{"compound": "Gd3 O12 Sc4 Y1", "space_group": "Pm, #6", "method": "HSE", "calculated E_gap [eV]": 6.18}
{"compound": "VWSn", "space_group": "I4/mmm", "system": "(110) surface, 6.7 Å film", "method": "HSE", "calculated E_gap [eV]": 0.00}
{"compound": "Al1 C2 Nb4 Si1(11-20)", "space_group": "P-6m2, #187", "system": "t_film = 7.8 Å", "method": "HISS", "calculated E_gap [eV]": 0.00}
{"compound": "Ca2Zn2SiGe", "space_group": "P-6m2", "method": "HSE", "calculated E_gap [eV]": 0.00}
{"compound": "Cd2 Li3 Rb3 S6 Zn1", "space_group": "F222, #22", "method": "GGA-PBEsol", "calculated E_gap [eV]": 2.10}
{"compound": "SrZnO2", "space_group": "P3121", "method": "r2SCANh", "calculated E_gap [eV]": 3.58, "experiment": "SrZnO2 (Pnma): band gap 3.95 eV (nanostructure, optical absorption edge)"}
{"compound": "Ni1 P2 Y1(100)", "space_group": "I-4m2, #119", "system": "t_film = 7.5 Å", "method": "r²SCAN", "calculated E_gap [eV]": 0.00}
{"compound": "Ag2 S4 Si1 Zn1", "space_group": "Pmn21, #31", "method": "HSE", "calculated E_gap [eV]": 2.51, "experiment": "Ag2 S4 Si1 Zn1 (monoclinic, Pc): band gap 3.28 eV (direct)"}
{"compound": "Au4 Nb1(10-11)", "space_group": "R-3m, #166", "system": "t_film = 10.0 Å", "method": "BEEF-vdW", "calculated E_gap [eV]": 0.00}
{"compound": "Co1 Fe1 Ga1 Rh1(110)", "space_group": "F-43m, #216", "system": "t_film = 4.1 Å", "method": "HSE", "calculated E_gap [eV]": 0.00}
{"compound": "FeRh2Al3", "space_group": "P4/mmm", "system": "(101) surface, 8.3 Å film", "method": "WC", "calculated E_gap [eV]": 0.00}
{"compound": "Ag1 O2 Rb1", "space_group": "Cmcm, #63", "method": "HSE", "calculated E_gap [eV]": 2.83}
{"compound": "Au1 Ir1 Ti1", "space_group": "C2/m, #12", "method": "HSE", "calculated E_gap [eV]": 0.00}
{"compound": "Ba3 La1 S4", "space_group": "P2/c, #13", "method": "GGA-PBEsol", "calculated E_gap [eV]": 0.00}
{"compound": "Al1 In1 La4 O1", "space_group": "I4mm, #107", "method": "HSE", "calculated E_gap [eV]": 0.00}
{"compound": "Co2 Pt1 Si2", "system": "slab cut parallel to the (100) plane, ≈13-Å-thick layer with the outermost Co substituted by Ru, indices in the ordered crystal's lattice basis", "method": "HISS", "calculated E_gap [eV]": 0.00}